Calculated properties

1. rhombohedral RhBO3 (#167): GGA-PBEsol incompressibility 234 GPa
2. hexagonal ReTe2 (#187), constrained to the WTe2 lattice: r2SCAN+rVV10 average DOS within approximately ±0.4 eV of the Fermi level 0.486 states/eV per atom, spin polarisation near the Fermi level 70.65 %
3. orthorhombic Cu3W13 (#38): GGA-PBEsol formation energy per atom 0.26 eV/atom
4. monoclinic C14H18Cu2Cl4N2 (#12): HISS computed E_g 1.70 eV
5. orthorhombic Cd3STe2 (#44), -3% biaxial strain in (001), no Poisson relaxation: DD-RSH-CAM computed E_g 1.63 eV
6. monoclinic C8H6Te2 (#14): rVV10 (remark: doubtful) electron effective mass m* 1.94 m0
7. CuPo (F-43m): PBEsol+SOC average DOS within approximately ±0.2 eV of the Fermi level 0.587 states/eV per atom, mean Fermi velocity ⟨v_F⟩ 5.997 10⁵ m/s
8. monoclinic W2Ta3Ni (#8): r²SCAN formation energy per atom 0.20 eV/atom
9. tetragonal CBrN (#107): HSE06+D3(BJ) electron effective mass m* 0.70 m0
10. tetragonal TiAg2Al (#123): HSE12 net spin moment 0.34 μ_B/atom
11. orthorhombic Mn5Fe3 (#65): GGA-PBEsol (remark: doubtful) volume per atom 10.1 A^3/atom
12. orthorhombic Au3Cu (#59): r²SCAN unit-cell edge length a 4.692 angstrom, lattice parameter b 5.593 angstrom, c 4.932 angstrom, calculated density 16.79 g/cm^3, average nearest-neighbor distance 2.786 angstrom, smallest separation between any gold atom and another atom 2.780 angstrom
13. tetragonal Mn3Fe3PtCo (#99): WC net spin moment 2.42 μ_B/atom
14. RbNa2MnO4 (I-4), on the lattice of RbNa2ReO4: LDA+U net spin moment 0.25 μ_B/atom
15. rhombohedral Ti2CoNiSi2 (#160), +1% equibiaxial strain in (0001): r²SCAN computed E_g 0.00 eV
16. KTlC2O6 (R-3): HSE computed E_g 3.41 eV
17. tetragonal Ta4AlSn (#97), constrained to the Ta4AlGe lattice: vdW-DF3-opt2 average DOS within approximately ±0.2 eV of the Fermi level 0.660 states/eV per atom
18. cubic NiRu (#221): mBEEF volume per atom 11.9 A^3/atom
19. NbWCo10 (P312), at 3 GPa: GGA-PBEsol average DOS within approximately ±0.4 eV of the Fermi level 1.349 states/eV per atom, spin polarisation near the Fermi level -24.79 %, max. atomic spin moment m_s 1.015 Bohr magnetons
20. hexagonal KSnAs (#186): WC computed minimum vertical band gap 0.463 eV
21. monoclinic C4S6 (#14), -2% equibiaxial strain in (010): HSE06+D3 volume per atom 20.3 A^3/atom; vs experiment: unstrained C4S6 (P21/c): volume 19.03 Å³/atom (293 K, diffraction)
22. rhombohedral Ti7Ni6 (#166): HSE computed E_g 0.00 eV
23. Ge4SSe3 (Pm), +2% uniaxial strain along [010]: rev-vdW-DF2 hole conductivity effective mass (directional harmonic mean) 0.436 m0, total energy per atom referenced to zero strain 1.374 meV per atom, axial stress under uniaxial loading (tensile positive) 0.970 GPa
24. rhombohedral AgF2H (#166): rSCAN electron effective mass m* 0.56 m0